Calculated properties

At the PW91 level, rhombohedral AlGaO3 (R-3) (remark: doubtful: it includes the strain energy of another functional's geometry) shows a formation energy from the elements of -2.4 eV/atom.
According to PET-OMat-S (machine-learned potential), monoclinic As3SbSeTe5 (Cm) has a formation energy from the elements of 0.0 eV/atom.
According to PET-OMAD-S (machine-learned potential), rhombohedral K4PCl (R-3m) has a formation energy from the elements of -0.7 eV/atom.
As measured, CuSe2 (Pnnm) has a formation enthalpy of -43.1 kJ/mol (at 298 K, by calorimetry). According to PBE, cubic copper diselenide (CuSe2) (Pa-3) (remark: doubtful: it includes the strain energy of another functional's geometry) has a formation energy from the elements of -0.1 eV/atom.
At the PBE level, orthorhombic AlCuNi (Pmmm) (remark: doubtful: it includes the strain energy of another functional's geometry) shows a formation energy from the elements of 0.2 eV/atom.
According to PBE, cubic AlInPt (F-43m) has a formation energy from the elements of -0.6 eV/atom.
At the PBEsol level, tetragonal GaYMgO4 (I4mm) shows a formation energy from the elements of -2.6 eV/atom.
According to MACE-MPA-0 (machine-learned potential), cubic perovskite barium ruthenate has a formation energy from the elements of -1.9 eV/atom.
When LiNbO3 (R3c) is measured, the formation enthalpy is -2.782 eV/atom (rhombohedral, powder, 298 K, oxide melt solution calorimetry with thermochemical cycle). At the PBEsol level, ferroelectric LiNbO3 (R3c) (remark: doubtful: it includes the strain energy of another functional's geometry) shows a formation energy from the elements of -2.7 eV/atom.
According to PBE, cubic W2MnSi (Fm-3m) (remark: not the ground state; doubtful: it includes the strain energy of another functional's geometry) has a formation energy from the elements of 0.1 eV/atom.
According to PET-OMAD-S (machine-learned potential), L1₂-ordered Pt3Ag has a formation energy from the elements of 0.0 eV/atom.
According to PBE+D4, monoclinic Al2Ga5InN8 (Cm) (remark: doubtful: it includes the strain energy of another functional's geometry) has a formation energy from the elements of -0.7 eV/atom.